DFT results

| crystal | space group | system | method | remark | result | measured |
|---|---|---|---|---|---|---|
| IrNi | Pmmm | superlattice with a 3 + 3 repeat | DFT-PBE | - | net spin moment 0.15 μB/atom | - |
| MoS2 | - | isolated sheet, 180°-twisted bilayer, S-on-Mo stacking | HSE03 | - | calculated VBM–CBM gap 1.64 eV | - |
| cubic perovskite SnBaO3 | - | - | DFT-PBE | - | formation energy from the elements -2.05 eV/atom | - |
| Zr2CoP | P21/m | - | DFT-PBE | - | formation energy from the elements -0.96 eV/atom | - |
| CoFeB2 | Pmn21 | - | AM05 | doubtful: it includes the strain energy of another functional's geometry | formation energy from the elements -0.45 eV/atom | - |
| Zn2Cd4Se3S3 | Pc | superlattice with a 2 + 2 repeat | DFT-PBEsol | - | formation energy from the elements -0.61 eV/atom | - |
| Ni2Pd2SeSTe2 | P3m1 | superlattice with a 2 + 2 repeat | DFT-PBEsol | - | volume 17.8 Å^3/atom | - |
| FeBr2 | - | isolated sheet, bilayer, 180° twist, Br on top of Br | r2SCAN+rVV10 | - | calculated VBM–CBM gap 0.00 eV | - |
| MoSe2 | - | isolated sheet, two stacked monolayers, same orientation, selenium over hollow sites | PBE+D3(BJ) | - | lattice parameter a 3.283 angstrom; mean nearest-neighbour distance 2.529 angstrom; vertical distance between the top and bottom atoms 9.712 angstrom; interlayer separation d (center to center) 6.361 angstrom | - |
| Al2B2N2AsP | P3m1 | superlattice with a 2 + 2 repeat | RPBE | - | calculated VBM–CBM gap 0.41 eV | - |
| Al3P2As | Cm | - | GFN1-xTB (tight binding) | - | G_Hill 34.49 GPa; VRH Young's modulus 88.67 GPa; frequency of the highest optical mode at Γ in the computed cell 409.1 cm-1; Poisson's ratio νH in the Hill approximation 0.285; Vickers hardness (empirical model) 5.208 GPa; longitudinal acoustic velocity (polycrystalline average) 6.391 km s⁻¹ | - |
| ZrHfPb2O6 | P4mm | superlattice with a 1 + 1 repeat | DFT-PBE | doubtful: it includes the strain energy of another functional's geometry | formation energy from the elements -2.53 eV/atom | - |
| TaS2 | - | isolated sheet, 180°-twisted bilayer, S-on-Ta stacking | rev-vdW-DF2 | - | N(E) within ~0.2 eV of EF 0.521 states/eV per atom; interlayer binding energy of the bilayer 0.384 J/m2 | - |
| BiCuNiMn2Sb | Pmm2 | superlattice with a 1 + 1 repeat | SevenNet-0 (machine-learned potential) | - | volume 19.1 Å^3/atom | - |
| antifluorite Na2Se | Fm-3m | - | DFT-r2SCAN | - | formation energy from the elements -1.27 eV/atom | formation enthalpy -342 kJ/mol, or -1.18 eV/atom (298 K, thermochemical tables) |
| VSnSe2S2 | Pm | 1 + 1 superlattice | DFT (LDA) | - | net spin moment 0.06 μB/atom | - |
| Sn2AgAu | Pmma | - | DFT-PBE | doubtful: it includes the strain energy of another functional's geometry | formation energy from the elements -0.06 eV/atom | - |
| Sn | P6/mmm | - | DFT-PBEsol | - | N(E) within ~0.4 eV of EF 0.490 states/eV per atom | - |
| InBSb2 | P-4m2 | - | DFT-PBEsol | - | formation energy from the elements 0.40 eV/atom | - |
| GaInSSe | - | isolated sheet, 180°-twisted bilayer, Se-on-Ga stacking | PBEsol+D3 | - | ionization potential 5.77 eV | - |
| Al2CuS4 | - | isolated sheet, bilayer, 0° twist, S atop S | PBE+D3 | - | N(E) within ~0.2 eV of EF 0.298 states/eV per atom; interlayer binding energy of the bilayer 0.538 J/m2 | - |
| A-type Y2O3 | P-3m1 | - | DFT-PBEsol | - | CBM effective mass 0.77 m₀ | - |
| Ge2SbBiSe5 | - | isolated sheet, two monolayers in the same orientation, selenium above antimony | rev-vdW-DF2 | doubtful | ionization potential 5.31 eV | - |
| In2SeS | - | sheet, two layers, turned 180°, Se over S | PET-OMat-S+D3(BJ) (machine-learned potential) | - | interlayer binding energy of the bilayer 0.185 J/m2 | - |